DFT results

Within HSEsol, a sheet of 4H-SnS2 (space group P63mc) (2 layers) is found to have an ionization potential of 7.33 eV. Measurements on SnS2 (P-3m1) find an ionisation energy of 6.44 eV (single crystal, 300 K, slight surface contamination, possible band bending, XPS). Within DFT (PBE), the (100) surface of GeSi2 (space group I-4m2) (3.9 Å film, hydrogen-capped) is found to have a distance between the slab's top and bottom atomic planes, not counting H of 1.984 angstrom and a closest contact distance among atoms other than hydrogen of 2.353 angstrom. The (100) surface of CoNiSi4 (space group Pmmn) (5.7 Å film) was studied in DFT-LDA, where its vacuum work function equals 5.14 eV. Within MACE-MPA-0 (machine-learned potential), tetragonal sodium lanthanum titanate (space group P4/mmm, no. 123) is found to have a mean atomic volume of 12.0 Å3/atom. orthorhombic SnSSe(110) (space group Imma, no. 74) (d<sub>slab</sub> = 8.0 Å) was studied in r2SCAN meta-GGA, where its E<sub>vac</sub> − E<sub>CBM</sub> equals 5.05 eV. Within DFT (PBEsol), hexagonal NbNaSe<sub>2</sub>(11-20) (space group P6<sub>3</sub>/mmc, no. 194) (d<sub>slab</sub> = 3.5 Å) is found to have an E<sub>surf</sub> of 0.91 J/m2. The (10-10) surface of Cu2Al3 (space group P-3m1) (7.2 Å film) was studied in DFT (PBEsol), where its computed band gap E<sub>g</sub> equals 0.00 eV. 4H-zinc sulfide(10-10) (space group P6<sub>3</sub>mc, no. 186) (d<sub>slab</sub> = 13.3 Å) was studied in PET-OMat-S (machine-learned potential), where its E<sub>surf</sub> equals 0.52 J/m2. Hf substituting for Ti in ZrTiN2 (space group R-3m) (25% Hf) was studied in DFT (PBE), where its DOS within ~0.4 eV of E<sub>F</sub> equals 0.374 states/eV per atom. C14 Laves phase Fe<sub>2</sub>Ti was studied in DFT (PBE) (remark: doubtful), where its near-E<sub>F</sub> spin polarization equals -8.33 % and its maximum site-projected spin moment equals 1.664 μB. Measurements on Fe2Ti (P63/mmc) find an ordered moment of 1.4 μB (for Fe, the largest, on the 6h site, at 4 K). pyrite-type CdS<sub>2</sub>(001) (d<sub>slab</sub> = 6.3 Å) was studied in HSE06@PBE, where its computed smallest direct gap equals 2.566 eV. orthorhombic Al<sub>2</sub>LaCeSi<sub>2</sub>(010) (space group Imm2, no. 44) (d<sub>slab</sub> = 4.3 Å) was studied in DFT (PBE), where its magnetic moment per atom equals 0.25 μB/atom.